{"formula": "Zn₄Cu₄ScYSr₂", "sg": "C2/m", "xc": "HISS", "computed band gap Eg [eV]": 0.00}
{"formula": "LiHfIrGe (lithium hafnium iridium germanide)", "sg": "F-43m", "xc": "WC", "effective mass of electrons [m0]": 0.36}
{"formula": "NbRh2Cu3Al2", "sg": "P3m1", "xc": "HSE06", "computed band gap Eg [eV]": 0.00}
{"formula": "chromium monocarbide", "sg": "Fm-3m", "case": "under biaxial strain of -2% in the (001) plane", "xc": "r2SCAN", "remark": "doubtful", "magnetic moment per atom [Bohr magnetons per atom]": 0.93}
{"formula": "NbCo2", "sg": "P63/mmc", "case": "-1.5% uniaxial strain along [0001]", "xc": "HSE06", "remark": "doubtful", "volume per atom [Å3/atom]": 13.5, "observed": "unstrained NbCo2 (Fd-3m): volume = 12.95 Å³/atom (diffraction)"}
{"formula": "ordered Ga₀.₁₂₅Al₀.₈₇₅P₀.₂₅As₀.₇₅", "sg": "Pm", "case": "under biaxial strain of -1% in the (100) plane", "xc": "M06-2X", "computed minimum direct band gap [eV]": 4.243}
{"formula": "SbRuO₃", "sg": "Pm-3m", "xc": "revTPSS", "real refractive index (193 nm)": 1.653, "k at 193 nm": 2.160}
{"formula": "HfTaW2Si4C8", "sg": "Cm", "xc": "MGGAC", "electronic density of states near the Fermi level (within about 0.4 eV) [states/eV per atom]": 0.303}
{"formula": "intermetallic MgSc₂Sn₂", "sg": "P4/mbm", "case": "in the unit cell of MgSc₂Ge₂", "xc": "PBEsol", "electronic density of states near the Fermi level (within about 0.2 eV) [states/eV per atom]": 0.412}
{"formula": "ordered SrSn₀.₇₅Si₀.₂₅", "sg": "Pmm2", "case": "in the unit cell of Sr₄Ga₃Si", "xc": "r2SCAN", "electronic density of states near the Fermi level (within about 0.2 eV) [states/eV per atom]": 0.381}
{"formula": "WReS₃Se", "sg": "P3m1", "xc": "HSE06+D3(BJ)", "electronic density of states near the Fermi level (within about 0.4 eV) [states/eV per atom]": 0.220, "spin polarisation in the vicinity of the Fermi level [%]": 70.45, "maximum local spin moment [μ_B]": 0.743}
{"formula": "Pt₂Zn₄GaSi (platinum zinc gallium silicide)", "sg": "P-6", "xc": "HSE06", "remark": "doubtful: it includes the strain energy of another functional's geometry", "formation energy from the elements [eV/atom]": -0.51}